Computed values

Calculations on orthorhombic TaTiSi4 in F222, #22 (at 2.5 GPa) with SCAN yield a DOS within ~0.2 eV of EF of 0.241 states/eV per atom.

Calculations on 4H-Ag in P63/mmc, #194 (relaxed from P63/mmc) with revPBE yield a DOS within ~0.2 eV of EF of 0.284 states/eV per atom and an energy relative to fcc of 3.09 meV atom⁻¹.

Calculations on hexagonal Sc2TlP3 in P-6m2, #187 with PBEsol yield a DOS within ~0.2 eV of EF of 0.290 states/eV per atom.

Calculations on trigonal RhCo4Ni in P3m1, #156 (+2.25% [1-100] uniaxial strain) with BLYP yield a DOS within ~0.2 eV of EF of 1.232 states/eV per atom, a degree of spin polarisation around EF of -49.73 % and a highest spin moment of any atom of 1.708 Bohr magnetons.

Calculations on L10 NiZn in P4/mmm with WC yield a DOS within ~0.2 eV of EF of 0.313 states/eV per atom and a ⟨vF⟩ of 7.242 10⁵ m/s.

Calculations on rock-salt TaC in Fm-3m (+2.25% biaxial strain in the (110) plane, other dimensions held) with PBEsol yield a DOS within ~0.2 eV of EF of 0.326 states/eV per atom, a ⟨vF⟩ of 9.226 10⁵ m/s and a mean in-plane stress σ∥ (positive = tensile) of 16.48 GPa.

With PBE, we obtain for trigonal Co5Al2Cu in P3m1, #156 a DOS within ~0.2 eV of EF of 0.813 states/eV per atom, a degree of spin polarisation around EF of -44.56 % and a highest spin moment of any atom of 1.634 Bohr magnetons.

With PBE, we obtain for orthorhombic Pt4Co2Ge3 in Amm2, #38 (ε_biax = +0.5% in the (001) plane) a DOS within ~0.2 eV of EF of 0.655 states/eV per atom, a degree of spin polarisation around EF of -42.84 %, a highest spin moment of any atom of 0.808 Bohr magnetons, an energy difference ΔE with respect to the unstrained lattice of 0.281 meV atom⁻¹ and a mean in-plane stress σ∥ (positive = tensile) of 0.703 GPa.

Calculations on rhombohedral RuCoNi2 in R3m, #160 with PBE yield a DOS within ~0.2 eV of EF of 1.297 states/eV per atom, a degree of spin polarisation around EF of -20.85 % and a highest spin moment of any atom of 1.708 Bohr magnetons.

Calculations on monoclinic SnSi4C2Ge3 in Cm, #8 (-1% [001] uniaxial strain) with GFN1-xTB (tight binding) yield a DOS within ~0.2 eV of EF of 0.165 states/eV per atom, an energy difference ΔE with respect to the unstrained lattice of 0.996 meV atom⁻¹ and an axial stress under uniaxial loading (tensile positive) of -1.833 GPa.

Calculations on CdAgCu2 in P4/mmm with PBE (remark: doubtful: it relaxed to a cell whose proportions differ from the given one's by over 8%) yield a DOS within ~0.2 eV of EF of 0.311 states/eV per atom and a ⟨vF⟩ of 10.28 10⁵ m/s.

Calculations on delta′-NbN (+1.6% [0001] uniaxial strain) with PBEsol yield a DOS within ~0.2 eV of EF of 0.196 states/eV per atom, a ⟨vF⟩ of 4.458 10⁵ m/s, an energy difference ΔE with respect to the unstrained lattice of 4.653 meV atom⁻¹ and an axial stress under uniaxial loading (tensile positive) of 9.112 GPa.

Calculations on HfWCSi in R3m (-1% biaxial strain in the (0001) plane) with rSCAN yield a DOS within ~0.2 eV of EF of 0.445 states/eV per atom and a ⟨vF⟩ of 4.121 10⁵ m/s.

With r2SCAN, we obtain for hexagonal CoPd in P-6m2, #187 a DOS within ~0.2 eV of EF of 0.869 states/eV per atom, a ⟨vF⟩ of 3.804 10⁵ m/s, a degree of spin polarisation around EF of -71.57 % and a highest spin moment of any atom of 2.134 Bohr magnetons. When CoPd (alloy, Fm-3m) is measured, the ordered moment is 2 μB (for Co, neutron diffuse scattering).

With r2SCAN+rVV10, we obtain for hexagonal TaMoN2 in P-6m2, #187 (at 2 GPa) a DOS within ~0.2 eV of EF of 0.387 states/eV per atom.

With r2SCAN, we obtain for HfWSi4 in Amm2 a DOS within ~0.2 eV of EF of 0.422 states/eV per atom.

With PBE, we obtain for cubic LuAg2In in Fm-3m, #225 a DOS within ~0.2 eV of EF of 0.358 states/eV per atom and a ⟨vF⟩ of 7.696 10⁵ m/s.

With LDA, we obtain for trigonal AgCuAl in P3m1, #156 (remark: doubtful: the k-mesh, or the interpolation on it, may be too coarse) a DOS within ~0.2 eV of EF of 0.295 states/eV per atom.

With optB86b-vdW, we obtain for cubic Ru2P in Fm-3m, #225 a DOS within ~0.2 eV of EF of 1.259 states/eV per atom and a ⟨vF⟩ of 4.886 10⁵ m/s.

With PBEsol, we obtain for hexagonal Ni6Si2Ge in P-6, #174 (at 5 GPa) a DOS within ~0.2 eV of EF of 0.338 states/eV per atom.

With r2SCAN, we obtain for tetragonal NiAuSi4 in P4/mmm, #123 (at 4.5 GPa) (remark: doubtful) a DOS within ~0.2 eV of EF of 0.339 states/eV per atom.

Calculations on cubic SbAs in Pm-3m, #221 with r2SCAN (remark: doubtful) yield a DOS within ~0.2 eV of EF of 0.653 states/eV per atom and a ⟨vF⟩ of 11.38 10⁵ m/s.

With PBEsol, we obtain for tetragonal NiSn3P4 in I-42m, #121 (remark: doubtful) a DOS within ~0.2 eV of EF of 0.087 states/eV per atom.

Calculations on orthorhombic Sn2GeSi in Pmm2, #25 with PBE+SOC (remark: doubtful) yield a DOS within ~0.2 eV of EF of 0.063 states/eV per atom.

With PBE, we obtain for B2 NiMn in Pm-3m (on the lattice of NiZn) a DOS within ~0.2 eV of EF of 0.759 states/eV per atom, a ⟨vF⟩ of 3.475 10⁵ m/s, a degree of spin polarisation around EF of -63.46 % and a highest spin moment of any atom of 3.409 Bohr magnetons.

Calculations on hexagonal MnBC in P-6m2, #187 with LAK yield a DOS within ~0.2 eV of EF of 0.144 states/eV per atom, a degree of spin polarisation around EF of -35.34 % and a highest spin moment of any atom of 3.786 Bohr magnetons.

Calculations on tetragonal Sr2SnNbO6 in P4/mmm, #123 with LDA yield a DOS within ~0.2 eV of EF of 0.329 states/eV per atom.

With r2SCAN, we obtain for hexagonal ThPt5 in P6/mmm, #191 a DOS within ~0.2 eV of EF of 0.709 states/eV per atom.

With WC, we obtain for tetragonal HfTiN2 in P4/mmm, #123 a DOS within ~0.2 eV of EF of 0.392 states/eV per atom and a ⟨vF⟩ of 7.659 10⁵ m/s.

With PBEsol, we obtain for rhombohedral Hf2TiNbN4 in R3m, #160 (ε_biax = -1% in the (0001) plane) a DOS within ~0.2 eV of EF of 0.350 states/eV per atom and a mean in-plane stress σ∥ (positive = tensile) of -5.000 GPa.

Calculations on hcp Co in P63/mmc with LDA yield a DOS within ~0.2 eV of EF of 1.053 states/eV per atom, a degree of spin polarisation around EF of -23.58 % and a highest spin moment of any atom of 1.442 Bohr magnetons. As measured, Co (P63/mmc) has an ordered moment of 1.71 μB (powder, for Co).

With PBE, we obtain for a two-dimensional crystal of NbW3S8 (uniaxial ε = +2.4% along the shortest lattice translation) a DOS within ~0.2 eV of EF of 0.285 states/eV per atom.